{"compound": "Ta₂Nb₄FeIr", "space_group": "Pm, No. 6", "method": "DFT (LDA)", "mean density of states in a window of roughly ±0.2 eV centred on E_F [states/eV per atom]": 0.668}
{"compound": "Pb₃CdSe₄", "space_group": "I4/mmm, No. 139", "system": "I4/mmm order", "method": "DFT (r2SCAN)", "V/N [Å³/atom]": 27.9}
{"compound": "AuCd₂AlTe₄", "space_group": "I-42m, No. 121", "method": "hybrid DFT (HSE06)", "enthalpy of formation [eV atom⁻¹]": -0.49}
{"compound": "Cr₇Ga", "space_group": "I4/mmm, No. 139", "method": "DFT (r2SCAN)", "remark": "doubtful; without LO-TO splitting", "highest phonon wavenumber at q = 0 (without LO–TO splitting) [1/cm]": 298}
{"compound": "hcp Al", "space_group": "P6₃/mmc, No. 194", "method": "MEAM (force field)", "V/N [Å³/atom]": 16.7, "experiment": "Al (Fm-3m): volume = 16.60 Å³/atom (diffraction)"}
{"compound": "ordered Si₀.₅Ge₀.₅", "space_group": "P-4m2, No. 115", "system": "+0.5% biaxial strain in the (100) plane", "method": "B3LYP", "computed direct gap E_g,dir [eV]": 1.752, "median of the optical transition energies [eV]": 5.094}
{"compound": "SrLaCuS₃", "space_group": "Cmcm, No. 63", "system": "+1.6% uniaxial strain along [010]", "method": "DFT (PBEsol)", "computed bandgap energy [eV]": 1.32, "experiment": "unstrained SrLaCuS3 (alloy, Pnma): band gap = 1.86 eV (diffuse reflectance)"}
{"compound": "A15 Mo₃Si", "system": "-1.5% biaxial strain in the (001) plane", "method": "PET-OMAD-S (machine-learned potential)", "V/N [Å³/atom]": 14.0, "experiment": "unstrained Mo3Si (Pm-3n): volume = 14.58 Å³/atom (diffraction)"}
{"compound": "InSiO₃", "space_group": "P-31m, No. 162", "system": "-1% uniaxial strain along [1-100]", "method": "DFT (PBEsol)", "computed direct gap E_g,dir [eV]": 2.053}
{"compound": "Pd₃Sb₂S₈", "space_group": "P-3m1, No. 164", "method": "r²SCAN+D3(BJ)", "enthalpy of formation [eV atom⁻¹]": -0.26}
{"compound": "MgScAlHfO₆", "space_group": "R3, No. 146", "method": "DFT (PBEsol)", "lowest optical phonon frequency at Γ (imaginary shown as negative) [1/cm]": 186.8, "average electronic part of the relative permittivity": 4.086, "n_avg (long-wavelength limit, mean over directions)": 2.021, "signed birefringence (n_ε − n_ω)": -0.019}
{"compound": "Hf₅Mn₃", "space_group": "P4/mmm, No. 123", "method": "PET-OMat-S (machine-learned potential)", "enthalpy of formation [eV atom⁻¹]": -0.10}
{"compound": "Sc4C3", "space_group": "I-43d", "system": "-2.4% biaxial strain in the (110) plane, other dimensions held", "method": "r²SCANh", "computed direct gap E_g,dir [eV]": 0.871}
{"compound": "Ta₂TiSiC₄", "space_group": "P3m1, No. 156", "system": "+2% biaxial strain in the (10-10) plane", "method": "hybrid DFT (HSE06)", "V/N [Å³/atom]": 13.1}
{"compound": "BaAl₂Hf₂O₈", "space_group": "P-3, No. 147", "system": "on the lattice of BaAl2Ti2O8", "method": "HSEsol", "CBM effective mass [m_e]": 0.49}
{"compound": "Mn₂HfTeO₈", "space_group": "Cmmm, No. 65", "method": "MACE-MPA-0 (machine-learned potential)", "remark": "doubtful: it relaxed to a cell whose proportions differ from the given one's by over 8%", "lowest optical phonon frequency at Γ (imaginary shown as negative) [1/cm]": 80.49}